First-principles data

## half-Heusler titanium cobalt antimonide
r2SCAN+rVV10 results
bulk modulus: 159 GPa

## CuLa3O2S3 in No. 62, r2SCAN-optimized structure
DD-RSH-CAM with spin-orbit coupling results
theoretical least direct gap: 2.15 eV

## monoclinic zinc diarsenide
revPBE+D3 results
lattice constant a: 9.233 Å
lattice constant b: 7.596 Å
lattice constant c: 7.944 Å
cell angle β: 102.45 degrees
experiment: a = 9.287, b = 7.691, c = 8.01 Å (X-ray diffraction, on the paper's own axes)

## 8H hexagonal perovskite Ta3Ba4LiO12
revPBE results
lattice constant a: 5.883 Å
lattice constant c: 19.455 Å
experiment: a = 5.802, c = 19.085 Å (8H perovskite)

## hypodiboric acid in No. 14
r2SCANh results
theoretical least direct gap: 6.07 eV

## cubic cesium trichlorostannate in No. 221
HSEsol results
formation energy: -1.52 eV per atom

## CrLiGe2O6 in No. 14
r2SCAN+D3 results
bulk modulus: 114 GPa

## barringerite (diiron phosphide)
revPBE+D3 results
elastic constant C33: 340 GPa
elastic constant C44: 133 GPa
elastic constant C66: 112 GPa